Computed values

compound  symmetry  case  functional  remark  result  measured
Al3PSb2  P3m1  at 4.5 GPa  DFT (r2SCAN)  -  volume per atom 24.7 Å³ per atom  -
Nb2Se  P4/nmm  -  optB88-vdW  -  volume per atom 19.8 Å³ per atom  Nb2Se (C2/m): volume = 18.51 Å³/atom (diffraction)
Al5As3Sb2  Imm2  -  SCAN  -  CBM effective mass 0.33 m₀  -
ordered ZnS0.25Te0.75  P3m1  -  DFT-PBEsol  -  directionally averaged hole effective mass (harmonic mean) 0.220 m₀; Voigt–Reuss–Hill shear modulus 24.46 GPa; Young's modulus E in the Hill approximation 63.78 GPa; elastic stiffness coefficient c11 87.62 GPa; elastic stiffness coefficient c12 39.78 GPa  -
ferroelectric orthorhombic zirconium dioxide  -  shear strain of +1.2% between the [001] and [010] directions  DFT (r2SCAN)  -  lowest zone-center optical phonon frequency (negative if imaginary) 120.7 1/cm; mean electronic dielectric constant ε∞ 5.038; zero-frequency electronic refractive index (directional average) 2.245  unstrained ZrO2 (phase not stated): electronic permittivity = 4.8 (from refractive index squared), refractive index = 2.19
MgPb3Sn2Te6  C2/m  -  PET-OMAD-S (machine-learned potential)  -  volume per atom 31.3 Å³ per atom  -
Ti3N4  C2/m  -  DFT (LDA)  -  volume per atom 10.2 Å³ per atom  -
CaAg2  C2/m  -  DFT-PBEsol  -  calculated band-gap energy 0.00 eV  -
Cu6SiO8  F-43m  -  DFT (r2SCAN)  -  formation enthalpy -0.70 eV/atom  -
La3CoSb  Pm-3m  -  hybrid DFT (HSE06)  -  formation enthalpy -0.48 eV/atom  -
Ti2WMoC4  P2/m  -  AM05  doubtful: it includes the strain energy of another functional's geometry  formation enthalpy -0.49 eV/atom  -
InGa3PSb3  Pmm2  in the InAl3PSb3 lattice  hybrid DFT (HSE06)  without LO-TO splitting  highest-frequency Γ mode without LO–TO splitting 314 1/cm  -
HfPdZnSi2  I-4m2  -  LAK  -  density of states within about 0.2 eV of the Fermi energy 0.220 states/eV per atom  -
V6CN5  Amm2  -  DFT-PBEsol  -  density of states within about 0.4 eV of the Fermi energy 0.201 states/eV per atom; Voigt–Reuss–Hill shear modulus 177.8 GPa; Young's modulus E in the Hill approximation 446.7 GPa; Poisson's ratio (Voigt–Reuss–Hill average) 0.256; longitudinal sound speed in the polycrystalline material 9.592 km s⁻¹; S-wave velocity of the polycrystalline material 5.495 km s⁻¹  -
Mg2CdZnO4  P-4m2  +0.5% [001] uniaxial strain  M06-SX  -  calculated band-gap energy 3.18 eV  -
Ag2CdTiS2Se2  Fmm2  -  SevenNet-l3i5 (machine-learned potential)  -  formation enthalpy -0.61 eV/atom  -